Computed values

cubic triiron silicide (Fe3Si) (space group No. 223)
functional: PBEsol
formation energy from the elements: -0.32 eV/atom
lab value: Fe3Si (Fm-3m): formation enthalpy -81 kJ/mol

LaNi2In (space group Pmma)
functional: r2SCAN
formation energy from the elements: -0.44 eV/atom

CdBr2, sheet, two layers, parallel, Br over a deeper Br
functional: r2SCAN+D3(BJ)
binding energy per unit area between the two layers: 0.186 J/m2

MoWB4 (space group R3m), 1 + 1 superlattice
functional: RPA@r2SCAN
formation energy from the elements: -0.38 eV/atom

rhombohedral Ti2CuZn3 (space group No. 166)
functional: OFR2
magnetic moment per atom: 0.42 μB per atom

fluorite-type CuAl2 (space group Fm-3m)
functional: r2SCAN
ρ: 4.146 g/cm³
mean NN distance: 2.482 Å
a: 5.732 Å
mean interatomic distance between copper and its 8 nearest neighbouring atoms: 2.482 Å
lab value: CuAl2 (C16, I4/mcm): density 4.357 g/cm³

Co4PtNi (space group P6/mmm)
functional: EAM (force field)
G_H: 61.76 GPa
VRH Young's modulus: 168.6 GPa
elastic stiffness constant C11: 340.4 GPa
elastic stiffness constant C12: 181.1 GPa
elastic stiffness constant C13: 109.4 GPa
elastic stiffness constant C33: 387.8 GPa

hexagonal YSiGe (space group No. 191), 4/4 superlattice
functional: PET-OMAD-S (machine-learned potential)
volume per atom: 19.8 Å³ per atom

monoclinic copper germanium sulphide (space group No. 9)
functional: PET-OMat-S+D3(BJ) (machine-learned potential)
volume per atom: 18.0 Å³ per atom

XA-type Fe2NiAl
functional: RPA@PBEsol
remark: doubtful: it includes the strain energy of another functional's geometry
formation energy from the elements: -0.26 eV/atom

MnNbCo4 (space group Pmma), 2 + 2 superlattice
functional: PBEsol
magnetic moment per atom: 1.06 μB per atom

orthorhombic NKN (KNaNb2O6) (space group No. 51), 2/2 superlattice
functional: r2SCAN
remark: doubtful
electron band mass: 0.42 m_0